According to DFT-PBEsol, Na2YSe2F (No. 65) has a bulk modulus of 48 GPa.
When NbP (I41md) is measured, the bulk modulus is 207 GPa (synchrotron XRD in a diamond anvil cell). At the DFT-PBE level, NbP (Fm-3m) shows a bulk modulus of 172 GPa.
Experiment gives BeSe (F-43m) a bulk modulus of 92 GPa (zincblende). According to r2SCAN+D4, zinc-blende BeSe (F-43m) has a bulk modulus of 82 GPa.
At the SevenNet-l3i5 (machine-learned potential) level, RuCo7 (Amm2) shows a bulk modulus of 137 GPa.